At the r2SCAN+rVV10 level, CoNiSi4 (R-3m) shows a ΔHf of -0.44 eV atom⁻¹.
At the PET-OMat-S (machine-learned potential) level, BaLu2Zr (P-6m2) shows an atomic volume of 32.1 Å^3/atom.
According to GGA-PBEsol, Si6GeSn5 (Cm) has a minimum first-shell coordination distance d_min of Sn of 2.569 Å and a maximum first-shell bond length around tin of 2.834 Å.
According to LDA, Ni2GaBi (Pmc21) (-2.4% uniaxial strain along [001]) has an atomic volume of 15.5 Å^3/atom.
At the GGA-PBE level, zirconium orthosilicate (ZrSiO4) (Cmmm) shows a computed Eg^dir of 1.402 eV.
According to GGA-PBE, 4H-SiC (P63mc) (+0.75% biaxial strain in the (0001) plane) has a strain along the (0001) plane normal of -0.140 %.
At the GGA-PBEsol level, GaAlAs2 (P3m1) shows a computed Eg^dir of 0.698 eV.
In experiments on BiTeCl (P63mc), the band gap is 0.77 eV (an absorption edge that doping may raise slightly, at 5 K, by infrared transmission, on thin flakes). According to PBEsol+D3(BJ), BiTeCl (P63mc) has a computed Eg^dir of 0.965 eV.
At the GGA-PBE level, Pb2ZrTiO6 (P4mm) (-2% biaxial strain in the (001) plane) shows a strain along the (001) plane normal of 6.373 %.
According to LDA, ordered CoAuIn1.5Al1.5 (Pm) (biaxially strained by -1.2% in the (001) plane) has an E_strained − E_unstrained of 2.841 meV per atom and a mean in-plane stress (negative in compression) of -2.143 GPa.
As measured, Gd3FeGaS7 (P63) has a volume of 20.78 Å³/atom (293 K, diffraction). At the PBE+U level, Gd3FeGaS7 (P63) shows an atomic volume of 20.7 Å^3/atom.
According to GGA-PBEsol, ordered CuGa0.5Al0.5O2 (P-3m1) has an electron effective mass of 0.54 m_e.
According to r²SCAN, Mg4As2Se (P-6m2) has an atomic volume of 27.1 Å^3/atom.
At the GGA-PBEsol level, Ag6GaSb (Pmm2) shows an a-axis lattice constant of 4.717 Å, a b lattice parameter of 5.858 Å, a lattice constant c of 5.077 Å, a volumetric mass density of 9.928 g cm⁻³ and a mean nearest-neighbour (NN) spacing of 2.860 Å.
According to GGA-PBEsol, HfGeSi4N8 (I-4) (+0.5% uniaxial deformation along [001]) has a ⟨ε⊥⟩ of -0.164 %.
At the LDA level, a free-standing 2D crystal of CoVS2Br2 shows an a-axis lattice constant of 3.343 Å, a b lattice parameter of 4.421 Å, a mean nearest-neighbour (NN) spacing of 2.303 Å, a thickness between the outermost atoms of 5.666 Å, a minimum first-shell coordination distance d_min of V of 2.338 Å and a maximum first-shell bond length around vanadium of 2.475 Å.
According to HSE06@PBE, CdAl2GeO6 (R3) (under +0.75% shear between [1-100] and [11-20]) has a computed Eg of 4.19 eV.
According to GGA-PBEsol, YGaN2 (Pmc21) has a volumetric mass density of 5.456 g cm⁻³, a mean nearest-neighbour (NN) spacing of 2.018 Å, an a-axis lattice constant of 3.501 Å, a b lattice parameter of 6.282 Å, a lattice constant c of 5.166 Å and a ⟨d⟩ from the Y site to its 4 NNs of 2.251 Å.
According to GGA-PBE, AgCu5Sn2 (Pm) (ε = +2.4% along [001], all other strain components zero) has an electronic density of states near the Fermi level (within about 0.2 eV) of 0.278 states/eV per atom, an E_strained − E_unstrained of 3.818 meV per atom and a tension-positive uniaxial stress of 3.141 GPa.
According to optB86b-vdW, Mg3Cd4SeTe6 (Cm) has a hole effective mass (harmonic mean over directions) of 0.284 m_e.
According to r²SCAN, Sr3Cr2MoO9 (P63/mmc) has a total magnetic moment per atom of 0.00 Bohr magnetons per atom.
According to PBEsol+D3(BJ), CaF2 (Pnma) (-2% uniaxial strain along [010]) has a hole effective mass (harmonic mean over directions) of 2.198 m_e.
As measured, Ti (P63/mmc) has a bulk modulus of 110 GPa (commercial purity). At the GGA-PBE level, fcc titanium shows a B0 of 108 GPa.
Experiment gives AsS (α-realgar, P21/c) a band gap of 2.4 eV. According to rev-vdW-DF2, arsenic monosulfide (AsS) (C2/c) (remark: doubtful: it relaxed to a cell whose proportions differ from the given one's by over 8%) has a computed Eg of 1.35 eV.